[r2SCAN+rVV10] TlCsF2 [P2_1/m], (10-1) facet: valence band maximum below the vacuum level = 4.96 eV
[r2SCAN+rVV10] Zn3Rb2O4 [Iba2], (110) facet: valence band maximum below the vacuum level = 2.67 eV
[vdW-DF3-opt2] cesium silver bismuth chloride double perovskite, (111) facet: valence band maximum below the vacuum level = 5.54 eV; vs experimental value: Cs2AgBiCl6 (Fm-3m): ionisation energy = 6 eV (film, UPS)
[r2SCAN+rVV10] Cs2ThB6O12 [R-3], (0001) surface: valence band maximum below the vacuum level = 6.09 eV
[r2SCAN+rVV10] bismuth oxytelluride [I4/mmm], (112) facet: valence band maximum below the vacuum level = 4.74 eV
[r2SCAN+rVV10] InGeSbO6 [P312], (0001) facet: valence band maximum below the vacuum level = 7.75 eV
[r2SCAN+rVV10] barium imide [Ibam], (100) facet: valence band maximum below the vacuum level = 2.13 eV
[r2SCAN+rVV10] FeSbS [P21/c], (010) surface, no spin: valence band maximum below the vacuum level = 4.88 eV
[r2SCAN] TaAl3Li2O8 [R-3m], (10-14) facet: valence band maximum below the vacuum level = 6.94 eV
[r2SCAN+rVV10] Ce2N2Te [I4/mmm], (001) surface: valence band maximum below the vacuum level = 5.94 eV
[r2SCAN] CoAl3O6 [R-3], (10-14) surface, no spin: valence band maximum below the vacuum level = 5.65 eV
[r2SCAN+rVV10] BaZrO3 [R-3], (0001) surface: valence band maximum below the vacuum level = 2.94 eV
[r2SCAN] beryllium aluminum oxide [Fd-3m], (211) facet: valence band maximum below the vacuum level = 6.29 eV
[r2SCAN+rVV10] barium metatantalate [P4/mmm], (001) facet: valence band maximum below the vacuum level = 8.46 eV
[r2SCAN+rVV10] WSe3Cl [P-1], (011) surface: valence band maximum below the vacuum level = 5.65 eV
[r2SCAN+rVV10] TiSi2N4 [P6_3/mmc], (0001) facet: valence band maximum below the vacuum level = 7.19 eV
[r2SCAN+rVV10] La3CsSb2Te2 [P6_3/mmc], (0001) facet: valence band maximum below the vacuum level = 1.43 eV
[r2SCAN+rVV10] CaCsP [P6_3/mmc], (10-11) facet: valence band maximum below the vacuum level = 2.13 eV
[r2SCAN+rVV10] Cu3CsO2 [P-3m1], (0001) facet: valence band maximum below the vacuum level = 2.14 eV
[r2SCAN+rVV10] BaLiAs [P-6m2], (11-22) facet: valence band maximum below the vacuum level = 3.52 eV
[r2SCAN+rVV10] In3SnBr5 [P-1], (001) surface: valence band maximum below the vacuum level = 5.11 eV
[r2SCAN+rVV10] actinium nitride [Fm-3m], (100) facet: valence band maximum below the vacuum level = 2.66 eV
[r2SCAN+rVV10] SnMgCl6 [P312], (0001) facet: valence band maximum below the vacuum level = 8.38 eV
[r2SCAN+rVV10] SrS2 [I4/mcm], (112) surface: valence band maximum below the vacuum level = 3.96 eV